Calculated properties

compound & symmetry & method & result & observed \\
\hline
AlAsO$_4$ & I4$_1$md & r²SCAN & volume per atom 9.0 Å^3/atom & AlAsO4 (P3121): volume = 13.66 Å³/atom (diffraction) \\
BiZr$_9$Te$_{17}$ & P3m1 & r²SCAN & volume per atom 32.1 Å^3/atom & - \\
Ba4Mo3O12(AsO4) & C2 & r²SCAN & E$_f$ -2.54 eV/atom & - \\
rhombohedral perovskite LaGaO$_3$ & - & HSE06 & calculated direct gap E$_g$^dir 5.60 eV & LaGaO3 (Pnma): band gap = 4.4 eV \\